LaGe2 (I4/mmm) by DFT (PBEsol) -> volume 25.7 Å3/atom
HfZrSi2O8 (I-4), under uniaxial strain of -2% in the [001] direction by DFT (PBE) -> theoretical minimum direct band gap 4.548 eV
TiTaSiGe (Pmmm), (001) biaxial strain, ε = -1.5% by DFT (PBEsol) (remark: doubtful: the average over energy may be far from the value at the Fermi level itself, and can even change the other way) -> density of electronic states g(E) within roughly 0.2 eV on either side of the Fermi level 0.534 states/eV per atom
Al6N5P (Cm) by HSE06 hybrid DFT -> theoretical minimum direct band gap 1.615 eV
PbHgSeTe (P3m1) by r2SCAN meta-GGA -> theoretical minimum direct band gap 0.583 eV
Y2ScAlN4 (R-3m) by DFT-LDA -> B0 205 GPa
WN (P63/mmc) by RPBE -> density of electronic states g(E) within roughly 0.2 eV on either side of the Fermi level 0.306 states/eV per atom
ε-Cu3Sn (Pmmn), under uniaxial strain of -2% in the [001] direction by PET-OMAD-S (machine-learned potential) -> total energy per atom referenced to zero strain 1.397 meV per atom, axial stress under uniaxial loading (tensile positive) -1.667 GPa
Cr2SiO4 (Fddd), under uniaxial strain of -1.5% in the [001] direction by DFT (PBE) -> a-axis length 5.778 Å, b 10.07 Å, unit-cell parameter c 10.90 Å, calculated density 4.104 g/cm^3, mean nearest-neighbour distance 1.742 Å, shortest Si–neighbor distance in the first coordination shell 1.647 Å [measured: Cr2SiO4 (Fddd): a = 5.701, b = 9.585, c = 11.165 Å (diffraction, on the paper's own axes)]
luzonite-type InGa3P4 (P-43m) by DFT (PBEsol) (remark: doubtful) -> static k value 13.3
TiPt3Al8 (C222) by r2SCAN meta-GGA -> density of electronic states g(E) within roughly 0.4 eV on either side of the Fermi level 0.436 states/eV per atom
MnAuSb (P4/nmm), in the LiAuSb lattice by DFT-LDA -> mean nearest-neighbour distance 2.715 Å, mean bond length between the Mn site and its 10 nearest neighbours 2.959 Å
PtCd2 (Fm-3m), in the PtGa2 lattice by MACE-MPA-0 (machine-learned potential) -> polycrystalline shear modulus in the Voigt-Reuss-Hill approximation 14.70 GPa, Hill-averaged Young's modulus 43.27 GPa, elastic tensor component C11 278.4 GPa, elastic tensor component C12 239.4 GPa, elastic tensor component C44 12.14 GPa, Poisson's ratio (Hill) 0.471
CoAgCu (Imm2), P = 1.5 GPa by MACE-MPA-0 (machine-learned potential) -> volume 13.6 Å3/atom
Cr2S3 (R-3) by HSE06 hybrid DFT -> theoretical electronic band gap 1.27 eV [measured: band gap 0.98 eV (powder, UV-Vis absorption)]
InGa5PAs5 (Cm), (010) biaxial strain, ε = -1.5% by MACE-MPA-0+D3(BJ) (machine-learned potential) -> total energy per atom referenced to zero strain 4.589 meV per atom, ⟨σ∥⟩ (tension positive) -2.091 GPa
Si2GeO6 (C222), (001) biaxial strain, ε = -1.6% by PET-OMAD-S (machine-learned potential) -> total energy per atom referenced to zero strain 2.562 meV per atom, ⟨σ∥⟩ (tension positive) -1.757 GPa
GdFe4Al8 (I4/mmm), (001) biaxial strain, ε = -1.6% by MACE-MPA-0 (machine-learned potential) -> volume 14.3 Å3/atom
PbV5Ge6 (P3m1), in the PbSi5Ge6 lattice by DFT (PBEsol) -> density of electronic states g(E) within roughly 0.4 eV on either side of the Fermi level 0.867 states/eV per atom, spin polarisation near the Fermi level 10.13 %, maximum local spin moment 0.499 μB
Cd2Hg2SeTe3 (Cm), +1.12% [100]/[010] shear strain by DFT (PBE) -> total energy per atom referenced to zero strain 0.148 meV per atom, τ 0.121 GPa
Li8PbO6 (R-3), under uniaxial strain of +1.6% in the [0001] direction by DFT (PBEsol) -> total energy per atom referenced to zero strain 0.858 meV per atom, axial stress under uniaxial loading (tensile positive) 2.207 GPa
tetragonal AgGaS2 by DFT (PBEsol) (remark: doubtful) -> static k value 10.2 [measured: static permittivity 8.37 (chalcopyrite)]
SnSe, 2D slab by DFT-LDA -> E_vac − E_CBM 3.73 eV
MgCdS2 (R-3m), (0001) biaxial strain, ε = -0.75% by DFT (PBE) -> minimum optical phonon frequency ω_min at the Γ point (imaginary modes negative) 108.5 cm-1, ⟨ε∞⟩ 6.873, n∞ (orientational average) 2.622
BAl3Sb4 (Pmm2), P = 1.5 GPa by DFT (PBEsol) -> a-axis length 3.821 Å, b 5.332 Å, unit-cell parameter c 9.539 Å, calculated density 4.945 g/cm^3, mean nearest-neighbour distance 2.523 Å, shortest Sb–neighbor distance in the first coordination shell 2.251 Å
ScInYGaN4 (P2/m) by PET-OMat-S (machine-learned potential) (remark: without LO-TO splitting) -> highest Γ-point phonon frequency 607 cm-1
GeSi6C7 (I-4m2), -3% biaxial strain in the (100) plane by DFT (PBE) -> volume 10.2 Å3/atom
V2O5 (I4/mmm) by MS2 (remark: doubtful: it includes the strain energy of another functional's geometry) -> ΔHf -2.16 eV atom⁻¹ [measured: V2O5 (Pmmn): formation enthalpy -373 kcal/mol, or -2.31 eV/atom (298 K)]
MnHgSSe (P3m1), P = 2 GPa by DFT (PBE) -> net spin moment 1.24 μ_B/atom
TiOCl, sheet, +1.2% biaxial strain in its plane by DFT (PBEsol) -> mean nearest-neighbour distance 2.150 Å, geometric thickness (center to center of the outermost atoms) 4.867 Å, shortest Cl–neighbor distance in the first coordination shell 2.410 Å, longest Cl–neighbour distance in the first coordination sphere 2.410 Å
Cs2HgF4 (I4/mmm), +3% equibiaxial strain in (001), other strain components zero by WC -> total energy per atom referenced to zero strain 6.625 meV per atom, ⟨σ∥⟩ (tension positive) 1.505 GPa
CaAl2ZrO6 (P4/mmm) by r2SCAN meta-GGA -> volume 9.7 Å3/atom